Simulation summary

| crystal | space group | system | method | result | measured |
|---|---|---|---|---|---|
| Mo₄Nb₂V | R3m | - | DFT (PBEsol) | enthalpy of formation 0.31 eV atom⁻¹ | - |
| Ca₂BaNP | P4/mmm | on the lattice of SrCa2NP | r2SCAN meta-GGA | density of states N(E) averaged over approximately EF ± 0.2 eV 0.093 states/eV per atom | - |
| NiAs-type vanadium(II) sulfide | - | - | DFT (PBEsol) | cell volume per atom 12.8 Å3/atom | volume 14.21 Å³/atom (diffraction) |
| Mo₆W | C2/m | - | PET-OMAD-S (machine-learned potential) | cell volume per atom 15.4 Å3/atom | - |
| In₃Os | P4₂/mnm | - | SevenNet-0 (machine-learned potential) | compression modulus 81 GPa | - |
| NbW₂S₂Se₂Te₂ | P3m1 | - | r2SCAN+D3(BJ) | density of states N(E) averaged over approximately EF ± 0.2 eV 0.510 states/eV per atom | - |
| D022 niobium trialuminide | I4/mmm | +1% biaxial strain in the (110) plane | r2SCAN meta-GGA | density of states N(E) averaged over approximately EF ± 0.2 eV 0.150 states/eV per atom; energy relative to the unstrained structure 3.374 meV/atom; average in-plane normal stress (+ tensile, − compressive) 3.353 GPa; average vF 2.944 10⁵ m/s | - |
| Rh₄TiHf₃Si₄ | Pm | - | r2SCAN meta-GGA | lattice constant a 6.438 Å; lattice constant b 3.876 Å; c-axis length 7.366 Å; theoretical density 10.01 g/cm^3; mean distance to the closest neighbouring atom 2.523 Å; lattice parameter β (conventional cell) 90.24 ° | - |
| PbSnO3 | Pm-3m | on the lattice of PbTiO3 | r2SCAN meta-GGA | mean distance to the closest neighbouring atom 2.133 Å; mean distance d_avg of the 6 nearest atoms from the Sn site 1.970 Å | - |
| TiHf₄C₅ | R-3m | - | r2SCAN meta-GGA | cell volume per atom 12.0 Å3/atom | - |
| TiCdCl₆ | R-3 | - | DFT (PBEsol) | CBM effective mass 1.38 m₀ | - |
| D019 GaFe₃ | P6₃/mmc | - | DFT (PBEsol) | largest on-site spin moment 2.144 μ_B | GaFe3 (Fm-3m): ordered moment 2.5 μB (for Fe) |
| Al₂BN₂P | P3m1 | - | r2SCAN-L | density of states N(E) averaged over approximately EF ± 0.4 eV 0.121 states/eV per atom | - |
| GdAuOSe | P4/nmm | - | HSE06 hybrid DFT | cell volume per atom 18.6 Å3/atom | - |
| V8Re | I4/mmm | - | PET-OMat-S (machine-learned potential) | cell volume per atom 13.6 Å3/atom | - |
| NbO | Pm-3m | +1.5% uniaxial strain along [111], other dimensions held | PBEsol+DMFT | largest persistent d-electron local moment in the paramagnet 0.131 μ_B; largest instantaneous d-shell moment m_inst 1.583 μ_B; effective mass enhancement 1.131 | - |